First-principles data

Measurements on unstrained MgSiO3 (Pbca) find an electronic permittivity of 2.76 (along a, 60 K, polarised infrared reflectance). Measurements on unstrained MgSiO3 (enstatite, Pbca) find a refractive index of 1.659 (at 589 nm, mean index). Within DFT (PBEsol), MgSiO3 orthopyroxene ([010], [001] shear strain component = +1.5%) is found to have a lowest ω_opt(Γ) (< 0 if imaginary) of 80.90 cm-1, an average electronic part of the relative permittivity of 2.923 and a mean long-wavelength refractive index of 1.710. Within DFT (r2SCAN), cubic Laves phase UAl2 (remark: doubtful) is found to have an atomic volume of 19 Å³/atom. Experimentally, unstrained ZnO (wurtzite, P63mc) has an electron mass of 0.24 m_e. Within PBEsol+D3(BJ), rock salt ZnO (under uniaxial strain of -1.5% in the [111] direction, other dimensions fixed) is found to have an effective mass of electrons of 0.20 m_e. Pd2CuGa (P4/mmm) (under biaxial strain of -1.6% in the (001) plane) was studied in DFT-LDA, where its calculated electronic band gap equals 0.0 eV. Fe2S3N (C2/m) (C2/m order with 0% unlike pairs) was studied in PBEsol+DMFT, where its largest local d moment surviving at long times in the paramagnet equals 1.301 μB, its largest instantaneous d-shell moment m_inst equals 1.979 μB and its quasiparticle mass enhancement equals 3.028. Within MACE-MPA-0 (machine-learned potential), PdPtSi2 (P4mm) (remark: without LO-TO splitting) is found to have a highest optical phonon frequency at Γ of 353 cm-1. Within DFT (r2SCAN), Sn6SSe4Te (P3m1) is found to have a heat of formation of -0.4 eV/atom. CoTl2 (Fddd) was studied in BEEF-vdW, where its density of states within about 0.4 eV of the Fermi energy equals 0.989 states/eV per atom, its degree of spin polarisation around E_F equals -54.45 % and its largest local magnetic moment (spin contribution) equals 1.364 μB. PoCl2 (Fm-3m) was studied in DFT (r2SCAN), where its heat of formation equals -0.1 eV/atom. C10H4Cl5NO2S (P-1) (-1% uniaxial strain along [001]) was studied in rev-vdW-DF2, where its effective mass of electrons equals 4.81 m_e. Within DFT (PBEsol), ZrPdGe4 (P2/m) is found to have an average Pd-site bond length (6 nearest neighbors) of 2.645 Å. Ga4BNAs4 (Imm2) was studied in DFT (r2SCAN), where its volumetric mass density equals 5.402 g cm⁻³, its average distance from each atom to its closest neighbor equals 2.260 Å, its unit cell dimension a equals 3.696 Å, its unit-cell parameter b equals 3.768 Å, its c equals 26.63 Å and its average N-site bond length (4 nearest neighbors) equals 2.066 Å.